Simulation summary

Ge1 Pb1 S1 Se1 (Pmn2<sub>1</sub>) (under +1.5% shear between [001] and [100]) was studied in PET-OMAD-S (machine-learned potential), where its strain energy per atom equals 0.870 meV per atom and its σ<sub>shear</sub> equals 0.768 GPa.
Fe1 W1 (Cmmm) was studied in revPBE, where its total magnetic moment per atom equals 0.00 μB/atom.
Within DFT-PBEsol, Al2 Ga1 In2 P5 (R3m) (+2.4% [1-100] uniaxial strain) is found to have a strain energy per atom of 4.244 meV per atom and a σ (uniaxial, tension positive) of 2.562 GPa.
Within DFT-PBE, Se10 Ta3 V1 (Cm) ((001) in-plane biaxial strain of -1%) is found to have a calculated band-gap energy of 0.00 eV.
O6 Th1 Ti2 (C2/c) was studied in DFT (r2SCAN) (remark: without LO-TO splitting), where its maximum zone-center phonon frequency (no LO-TO splitting) equals 733 cm⁻¹. Experiment gives O6 Th1 Ti2 (brannerite (monoclinic), C2/m) a highest zone-centre phonon of 765 cm⁻¹ (ceramic, Raman spectroscopy).
Within DFT-PBE, La3Ti2N3O4 (I-4m2) (-4.5% biaxial strain in the (001) plane, other dimensions held) is found to have a harmonic mean of the directional hole effective masses of 0.630 m0, a strain energy per atom of 77.33 meV per atom and a half-trace of the in-plane stress tensor (compression negative) of -22.67 GPa.
B1 Si2 Ta1 (P3m1) was studied in DFT-PBEsol, where its formation energy per atom equals 0.04 eV per atom.
Within DFT-PBEsol, Na3LiCl3I (R3m) (+1% biaxial strain in the (0001) plane) is found to have an out-of-plane strain ε<sub>⊥</sub> for the (0001) orientation of -0.815 %.
Sr2TiNbO6 (P4/mmm) (-3% biaxial strain in the (001) plane) was studied in DFT-PBEsol (remark: without LO-TO splitting), where its maximum zone-center phonon frequency (no LO-TO splitting) equals 871 cm⁻¹.
Within SevenNet-l3i5 (machine-learned potential), Ba2 In1 Nb1 O6 (P4/mmm) is found to have a C<sub>44</sub> of 66.30 GPa, a VRH Poisson's ratio of 0.260, a longitudinal wave speed c<sub>L</sub> in a polycrystal of 5.947 km/s, an aggregate shear-wave velocity V<sub>S</sub> of 3.386 km/s and an elastic-constant Debye temperature T<sub>D</sub> of 454.0 K.
InGaAl2N4 (Cm) (+3% uniaxial strain along [001]) was studied in PET-MAD-S 1.6 (machine-learned potential), where its strain energy per atom equals 9.044 meV per atom and its σ (uniaxial, tension positive) equals 8.163 GPa.
ordered CdCl<sub>1.5</sub>Br<sub>0.5</sub> (P3m1) was studied in PET-MAD-S 1.6+D3(BJ) (machine-learned potential), where its isotropic shear modulus μ (Hill approximation) equals 11.27 GPa, its Young's modulus (Voigt–Reuss–Hill average) equals 29.08 GPa, its C<sub>11</sub> equals 57.68 GPa, its C<sub>12</sub> equals 21.90 GPa, its C<sub>13</sub> equals 11.10 GPa and its C<sub>33</sub> equals 25.34 GPa.
hexagonal WO<sub>3</sub> (P6/mmm) (-0.8% [0001] uniaxial strain) was studied in PET-OMAD-S (machine-learned potential), where its atomic volume equals 14.9 Å³ per atom. In the lab, unstrained WO3 (P6/mmm) shows a volume of 14.99 Å³/atom (diffraction).
Within WC, C1 Na1 O2 (P2<sub>1</sub>/c) is found to have an atomic volume of 11.9 Å³ per atom. In the lab, it shows a volume of 11.71 Å³/atom (140 K, diffraction).
CaCu5-type SrCu<sub>5</sub> (P6/mmm) ((0001) in-plane biaxial strain of -2%) was studied in DFT (LDA), where its half-trace of the in-plane stress tensor (compression negative) equals -2.384 GPa.
Cl6 K2 Li1 Lu1 (R-3m) was studied in DFT (r2SCAN), where its formation energy per atom equals -2.34 eV per atom.
Within RPBE, SiSn (P-3m1) is found to have a density of states within about 0.4 eV of the Fermi energy of 0.148 states/eV per atom.
B1 O9 V5 (Cmc2<sub>1</sub>) was studied in DFT (r2SCAN), where its largest atomic spin magnetic moment equals 1.940 Bohr magnetons.
Within MEAM (force field), Al1 N1 (-0.75% [11-20] uniaxial strain) is found to have a strain energy per atom of 0.356 meV per atom and a σ (uniaxial, tension positive) of -1.487 GPa.
Within DFT (r2SCAN), PdNiGe2 (P21/m) (remark: doubtful: it includes the strain energy of another functional's geometry) is found to have a formation energy per atom of -0.33 eV per atom.
L12 Ni<sub>3</sub>Ge was studied in DFT-PBEsol, where its atomic volume equals 11.0 Å³ per atom.
Within mBJ, La1 O14 Ta2 Y5 (C2/m) is found to have a harmonic mean of the directional hole effective masses of 2.250 m0.
Within DFT-PBE, Al1 Ga2 P3 (I-4m2) is found to have a ρ of 3.442 g/cm^3, an average nearest-neighbor distance ⟨d<sub>NN</sub>⟩ of 2.382 Å, a unit-cell edge length a of 3.896 Å, a unit-cell edge length c of 16.49 Å and an average P-site bond length (4 nearest neighbors) of 2.384 Å.
O6 Sn3 Zr1 (P4/mmm) was studied in DFT-PBEsol (remark: without LO-TO splitting), where its maximum zone-center phonon frequency (no LO-TO splitting) equals 764 cm⁻¹.